First-principles data

C2H6Cl5TaSe (space group Cmc2_1, orthorhombic) by rVV10 (remark: doubtful) => mean electron mass 4.29 electron masses
C28H32HgO9 (space group C2) by DFT (LDA) => mean electron mass 3.28 electron masses
YHf2Al4 (space group I4/mmm), +1.6% biaxial strain in the (001) plane, other dimensions held by DFT-r2SCAN => energy relative to the unstrained cell 7.639 meV/atom, mean in-plane stress, positive in tension 3.743 GPa
TiTa5Ge3 (space group R3, rhombohedral), +1.6% equibiaxial strain in (0001) by DFT-HSE06 => volume 18.1 Å³ per atom
NiAs-type BaO, -0.8% equibiaxial strain in (11-20) by DFT-HSE06 => onset of strong absorption (10 per μm) 5.138 eV, reflectance at 589 nm 10.89 %, refractive index at 589 nm 1.985, extinction coefficient at 589 nm 0.000, refractive index at 193 nm 2.386, extinction coefficient at 193 nm 0.836 [lab value: unstrained BaO (Fm-3m): refractive index 1.98 (at 589.3 nm, 293 K)]
Mo2CrMn (space group Fm-3m, cubic) by DFT-PBEsol => density of states within about 0.2 eV of the Fermi level 1.007 states/eV per atom, mean Fermi velocity 3.222 10⁵ m/s, shear modulus (Hill average) 106.5 GPa, Young's modulus (Hill average) 283.9 GPa, elastic constant C11 449.8 GPa, elastic constant C12 199.7 GPa
In2Al5P5Sb2 (space group R3m, rhombohedral), -3% [11-20] uniaxial strain by DFT-r2SCAN (remark: doubtful: the gap is so narrow that the bands may be crossed or inverted) => calculated smallest direct gap 0.602 eV
BaAgAlF6 (space group P312, trigonal), at a pressure of 1.5 GPa by mTASK => calculated band gap 5.61 eV
SnO (space group I4/m, tetragonal) by rev-vdW-DF2 => mean electron mass 0.67 electron masses
LiHg2TlTe4 (space group C2) by PET-OMAD-S (machine-learned potential) => volume 33.9 Å³ per atom
C6H8Br4Hg2N2 (space group P-1, triclinic) by r²SCAN+D3(BJ) => density 4.104 g/cm³, mean distance to the nearest neighbour 1.516 Å, lattice constant a 4.031 Å, lattice constant b 8.294 Å, lattice constant c 10.35 Å, mean distance from the Br site to its first shell of neighbours 2.595 Å
FeNi2Se4 (space group C2/m, monoclinic), parallel spin alignment by DFT-r2SCAN (remark: doubtful: it relaxed to a cell whose proportions differ from the given one's by over 8%) => density of states within about 0.4 eV of the Fermi level 0.472 states/eV per atom, spin polarisation near the Fermi level -48.28 %, largest spin moment on one atom 3.306 μB
CaCoS2O8 (space group C2/m, monoclinic) by DFT-PBEsol => net moment 0.25 μB per atom
C4H4O2 (space group P2_1, monoclinic), (001) plane strained biaxially by +3%, remaining dimensions unchanged by PBEsol+D3 => calculated band gap 3.68 eV
CaSnC2O6 (space group R-3, rhombohedral) by DFT-HSE06 => onset of strong absorption (10 per μm) 4.830 eV, reflectance at 589 nm 9.110 %, refractive index at 589 nm 1.865, extinction coefficient at 589 nm 0.000, refractive index at 193 nm 1.914, extinction coefficient at 193 nm 0.913
hawleyite (CdS), +2% [110] uniaxial strain by DFT-HSE06 => volume 25.6 Å³ per atom [lab value: unstrained CdS (F-43m): volume 24.81 Å³/atom (diffraction)]
MgPb3S4 (space group C2/m, monoclinic), -1% equibiaxial strain in (001) by DFT-HSE06 => calculated smallest direct gap 1.911 eV, hole mass (harmonic mean over directions) 0.229 m_e, energy relative to the unstrained cell 1.706 meV/atom, mean in-plane stress, positive in tension -1.071 GPa
VTe2 (space group P-3m1, trigonal) by AM05+SOC => calculated band gap 0.00 eV
SeO2 (space group P2_12_12_1, orthorhombic) by rev-vdW-DF2 => volume 14.5 Å³ per atom [lab value: SeO2 (P42/mbc): volume 14.65 Å³/atom (173 K, diffraction)]
C6H9N5Pd (space group P-1, triclinic), at a pressure of 4 GPa by DD-r²SCANH => calculated band gap 5.79 eV
Cu6In2BiSb (space group P-6m2, hexagonal) by BLYP (remark: doubtful: it includes the strain energy of another functional's geometry) => energy of formation 0.32 eV per atom
In3Al3As5Sb (space group P3m1, trigonal) by PET-MAD-S 1.6 (machine-learned potential) => elastic constant C44 27.07 GPa, Poisson's ratio (Hill average) 0.286, Vickers hardness (empirical estimate) 4.467 GPa, longitudinal speed of sound in a polycrystal 4.534 km/s, transverse speed of sound in a polycrystal 2.481 km/s, elastic Debye temperature 276.1 K
ordered Fe3Ga0.5In0.5 (space group P4/mmm, tetragonal) by DFT-HSE06 (remark: doubtful: it relaxed to a cell whose proportions differ from the given one's by over 8%) => net moment 2.22 μB per atom
Fe2C (space group I4/mcm, tetragonal), at a pressure of 4 GPa by BLYP => density of states within about 0.2 eV of the Fermi level 0.803 states/eV per atom, spin polarisation near the Fermi level -34.82 %, largest spin moment on one atom 1.728 μB